{"formula": "InAlP2", "sg": "Pmn2_1", "xc": "DFT-HSE06", "enthalpy of formation [eV/atom]": -0.53}
{"formula": "NaLi3Mo6Se8", "sg": "P1", "xc": "DFT-r2SCAN", "enthalpy of formation [eV/atom]": -0.89}
{"formula": "RbCu(SH)2", "sg": "C2", "xc": "DFT-r2SCAN", "enthalpy of formation [eV/atom]": -0.52}
{"formula": "RuIr3Sb3Te2S3", "sg": "R3", "xc": "r2SCAN+rVV10", "enthalpy of formation [eV/atom]": -0.49}
{"formula": "B2 PdCu", "sg": "Pm-3m", "xc": "DFT-r2SCAN", "enthalpy of formation [eV/atom]": -0.12, "expt.": "formation enthalpy -25.3 kJ/mol, or -0.131 eV/atom"}
{"formula": "SrCa3Lu8O16", "sg": "Pmn2_1", "xc": "DFT-r2SCAN", "enthalpy of formation [eV/atom]": -3.64}
{"formula": "RuC", "sg": "F-43m", "xc": "r2SCAN+rVV10", "enthalpy of formation [eV/atom]": 0.38}
{"formula": "In17NbSb6S36", "sg": "Pm", "xc": "HSEsol", "enthalpy of formation [eV/atom]": -0.57}
{"formula": "Mn5Rh4Au4Sn", "sg": "P4/nmm", "xc": "DFT-r2SCAN", "enthalpy of formation [eV/atom]": -0.42}
{"formula": "Ta4Sb7Se17", "sg": "P3", "xc": "r2SCAN+D4", "enthalpy of formation [eV/atom]": -0.50}
{"formula": "Sc5Hf2Ta3Os10", "sg": "I4/mmm", "xc": "DFT-PBEsol", "enthalpy of formation [eV/atom]": -0.52}
{"formula": "Cd(OH)Cl", "sg": "P6_3mc", "xc": "HSE06+D3", "enthalpy of formation [eV/atom]": -1.23, "expt.": "formation enthalpy -119 kcal/mol, or -1.29 eV/atom (298 K)"}